We ran DFT-PBEsol on Hf₂TiC₃ (P2/m) (biaxial ε_∥ = -3.6%, (001) plane) and found that its average DOS within approximately ±0.4 eV of the Fermi level is 0.147 states/eV per atom and its avg. in-plane stress (+ = tension) is -22.11 GPa.

When ordered Hf₀.₅Zr₀.₅O₂ (P4̄m2) (biaxial ε_∥ = -1.5%, (001) plane) is calculated with HSE06@PBE, the calculated band gap E_g is 6.4 eV.

We ran PET-OMat-S+D3(BJ) (machine-learned potential) on ordered Sc₀.₆In₀.₂Al₀.₂N (R3m) (ε_biax = +3% in the (0001) plane, all other strains zero) and found that its strain energy is 29.30 meV atom⁻¹ and its avg. in-plane stress (+ = tension) is 13.51 GPa.

We ran DFT-PBE on HfNiCd (P6̄2m) and found that its net spin moment is 0.0 μB per atom.

We ran DFT-PBEsol on BaNiHfO4 (I4mm) and found that its volume per atom is 13 Å3/atom.

We ran CHGNet 0.3.0 (machine-learned potential) on ZrTi₃NbN₅ (I4mm) (biaxial ε_∥ = +1.2%, (001) plane) and found that its volume per atom is 11 Å3/atom.

We ran DFT-PBE on BaAl₂ZrO₆ (R32) (at 3 GPa) and found that its calculated lowest direct bandgap is 3.173 eV.

We ran DFT-PBE on LaNiGe (P2₁/c) and found that its volume per atom is 21 Å3/atom.

When cinnabar HgTe is calculated with WC, the calculated lowest direct bandgap is 0.550 eV. Experimentally, HgTe (F-43m) has a band gap of 0 eV (a semimetal, at an unstated temperature).

When ordered Ge₀.₅Si₀.₅O₂ (C222₁) (shear strain of +2.4% between the [010] and [100] directions) is calculated with DFT-PBEsol, the electron effective mass m* is 0.54 m0.

We ran DFT-PBEsol on GeWO₅ (I4mm) (remark: without LO-TO splitting) and found that its highest phonon wavenumber at q = 0 (without LO–TO splitting) is 1048 cm-1.

When Li₂ScYS₄ (C2/m) is calculated with DFT-HSE06, the calculated lowest direct bandgap is 2.925 eV.

We ran PBE0 on ordered Ga₀.₇₅Al₀.₂₅As (P3m1) (ε_[0001] = +1.2%, uniaxial) and found that its calculated lowest direct bandgap is 1.961 eV. When Ga0.75Al0.25As (alloy, F-43m) is measured, the band gap is 1.81 eV (film, 300 K, direct, reflectivity).

When L12 MgAg₃ (Pm3̄m) (ε_biax = +1.5% in the (001) plane, all other strains zero) is calculated with EAM (force field), the min. optical phonon freq. at Γ (imag. as negative) is 93.11 cm-1.

When K₂ZnCrF₇ (Imma) is calculated with PBE+U, the cell length a is 7.621 Å, the b lattice parameter is 10.75 Å and the cell parameter along the c axis is 8.105 Å.

We ran DFT (LDA) on Pt (Fm-3m) and found that its ρ_calc is 21.81 g/cc, its average nearest-neighbour interatomic distance is 2.759 Å, its cell length a is 3.902 Å and its average distance from the Pt site to its 12 nearest neighbors is 2.759 Å. Experiment gives it a density of 21.4 g/cm³ (cubic) and a = 3.931 Å (fcc, 293 K).

We ran DFT-PBEsol on ordered Ge₀.₂Si₀.₈C (R3m) and found that its cell length a is 2.957 Å, its cell parameter along the c axis is 43.55 Å, its ρ_calc is 3.700 g/cc, its average nearest-neighbour interatomic distance is 1.837 Å, its minimum first-shell distance around Ge is 1.899 Å and its d_max from Ge to its first coordination shell is 1.899 Å.

When ZrWAl₆ (C2/m) (biaxial ε_∥ = -1%, (001) plane) is calculated with DFT-PBEsol, the average DOS within approximately ±0.2 eV of the Fermi level is 0.244 states/eV per atom, the strain energy is 2.487 meV atom⁻¹ and the avg. in-plane stress (+ = tension) is -2.629 GPa.

We ran DFT-PBE on KLaSn₂O₆ (P4/mmm) (biaxial ε_∥ = +0.5%, (001) plane) (remark: doubtful) and found that its hole effective mass m_h* harmonically averaged over directions is 1.978 m0.

When Sn₂AsBr (Amm2) (at 1 GPa) is calculated with DFT (LDA), the average electron speed at the Fermi level is 4.954 10⁵ m/s.

We ran DFT-PBE on Ru2Co2Cu3Al7 (P4mm) (at 6 GPa) and found that its average DOS within approximately ±0.4 eV of the Fermi level is 0.384 states/eV per atom and its spin polarization around the Fermi energy is 0.12 %.

When ZnO (P4₂/mnm) (biaxial ε_∥ = +3%, (001) plane) is calculated with DFT-PBEsol (remark: without LO-TO splitting), the highest phonon wavenumber at q = 0 (without LO–TO splitting) is 567 cm-1. In the lab, ZnO (P63mc) shows a highest zone-centre phonon of 552 cm⁻¹ (the silent B1 mode, at 10 K, by inelastic neutron scattering, on a single crystal).

When LuEu₂Ge₃ (Fddd) is calculated with PBE+U, the net spin moment is 2.4 μB per atom.

We ran EAM (force field) on Co₄AgCu₃ (I4/mmm) (uniaxially strained by +2.4% along [001], zero transverse strain) and found that its strain energy is 3.217 meV atom⁻¹ and its uniaxial stress (+ tensile, − compressive) is 3.473 GPa.